formula, space group, case, method, remark, result, expt.
LaCu3O4, "Pm-3n, cubic", -, DFT-PBEsol, -, D(E) averaged from about 0.4 eV below to about 0.4 eV above E_F 0.401 states/eV per atom, -
Ba3SrMg8, "R3m, rhombohedral", "point defect Ca_Mg (site 4 of 4), sublattice concentration 1/32", DFT-r2SCAN, -, D(E) averaged from about 0.4 eV below to about 0.4 eV above E_F 0.840 states/eV per atom, -
La4GeSb, P21/m, -, MS-B86bl, -, D(E) averaged from about 0.4 eV below to about 0.4 eV above E_F 1.117 states/eV per atom, -
BaSrIr4CuSb3, "I212121, orthorhombic", -, PET-OMat-S (machine-learned potential), -, compression modulus 108 GPa, -
A15 Ta3Sn, -, "point defect Lu_Sn, sublattice concentration 1/8", DFT-HSE06, -, substitutional energy 2.07 eV, -
Nb4AsP3, "Cm, monoclinic", "point defect Ge_As (site 2 of 2), sublattice concentration 1/4", DFT-HSE06, -, D(E) averaged from about 0.4 eV below to about 0.4 eV above E_F 0.205 states/eV per atom, -
BaMgZn2Al2, P-3m1, "Ga substituting for Zn, 1 in 8", DFT-r2SCAN, -, D(E) averaged from about 0.4 eV below to about 0.4 eV above E_F 0.436 states/eV per atom, -
CoPdZn6, "P4/mmm, tetragonal", "neutral point defect V_Pd, 32-atom simulation cell", TASK, -, D(E) averaged from about 0.4 eV below to about 0.4 eV above E_F 0.456 states/eV per atom, -
Li2CaAg2P2, "R-3m, rhombohedral", -, r2SCAN+D4+SOC, -, volume 17.2 Å3/atom, -
Sr3CaS4, Cmmm, "N substituting for S (next to 1 Ca and 5 Sr), 1 in 16", DFT-HSE06, -, calculated widest DOS gap near the Fermi level E_F 2.198 eV; calculated electronic gap between occupied and empty levels 2.198 eV; total spin magnetic moment of the cell 1 μB, -
RuCo2Al, "Fm-3m, cubic", -, TASK, -, D(E) averaged from about 0.2 eV below to about 0.2 eV above E_F 0.239 states/eV per atom; Fermi velocity averaged over the Fermi surface 8.092 10⁵ m/s; near-E_F spin polarization 31.78 %; maximum local spin moment 1.719 μB, -
SnZrBr6 (11-20), "R-3, rhombohedral", 13.6 Å thick layer, HISS, "doubtful: the cells may differ in a second way, such as a distortion that only some of them made, so their differences needn't come from the stated change", electron affinity χ 4.10 eV, -
M-type GdTaO4, C2/c, "F substituting for O (4-fold site), 12.5% F", DFT-HSE06, -, calculated widest DOS gap near the Fermi level E_F 4.470 eV; calculated electronic gap between occupied and empty levels 0.964 eV; maximum local spin moment 6.924 μB, -
Ba2CePtO6, "Fm-3m, cubic", -, DFT-r2SCAN, -, calculated widest DOS gap near the Fermi level E_F 1.628 eV; calculated electronic gap between occupied and empty levels 1.628 eV, -
LaRu2SiAs, "I4mm, tetragonal", "neutral point defect V_Si, 25-atom simulation cell", DFT-r2SCAN, -, D(E) averaged from about 0.4 eV below to about 0.4 eV above E_F 0.558 states/eV per atom, -
Zn3Ta2O8, "C2/c, monoclinic", "point defect Cu_Zn (site 2 of 2), sublattice concentration 1/6", WC, -, calculated widest DOS gap near the Fermi level E_F 2.701 eV; calculated electronic gap between occupied and empty levels 0.264 eV, "undoped Zn3Ta2O8 (C2/c): band gap 4.5 eV (powder, UV-Vis diffuse reflectance)"
Hf2Zr2CoRuSi4, "Cm, monoclinic", -, MACE-MPA-0 (machine-learned potential), -, ΔH_f -0.90 eV atom⁻¹, -
β-magnesium molybdate, -, "point defect Na_Mg (site 1 of 2), sublattice concentration 1/8", DFT-HSE06, -, calculated widest DOS gap near the Fermi level E_F 3.095 eV; calculated electronic gap between occupied and empty levels 1.833 eV; total spin magnetic moment of the cell 1 μB; maximum local spin moment 0.415 μB, "MgMoO4 (C2/m): optical gap 4.97 eV (the energy at which the edge's Urbach tails converge, from 100 to 500 K, by optical absorption, on a single crystal)"
Ba3Ca, "Fm-3m, cubic", "neutral point defect V_Ba (next to 4 Ba and 4 Ca), 32-atom simulation cell", DFT-PBEsol, -, average outward relaxation of the first-neighbor shell around the defect -0.485 angstrom; largest host-atom relaxation distance 1.098 angstrom, -
Cs2VCl4Br2, "I4/mmm, tetragonal", -, DFT-HSE06, -, maximum local spin moment 1.057 μB, -
Zr4NiSn, "P4/mcc, tetragonal", -, DFT-r2SCAN, -, D(E) averaged from about 0.4 eV below to about 0.4 eV above E_F 1.105 states/eV per atom, -
ThCr2Si2-type RbCo2Se2 (101), -, 11.0 Å thick layer, r2SCAN+rVV10, -, D(E) averaged from about 0.2 eV below to about 0.2 eV above E_F 0.233 states/eV per atom; near-E_F spin polarization -39.28 %; maximum local spin moment 2.203 μB, -
TaNbW6, "P4/mmm, tetragonal", -, DFT-PBEsol, -, D(E) averaged from about 0.4 eV below to about 0.4 eV above E_F 0.407 states/eV per atom, -
ZrSe2, Pca21, -, DFT-r2SCAN, -, orientationally averaged effective hole mass (harmonic average) 0.322 m₀, -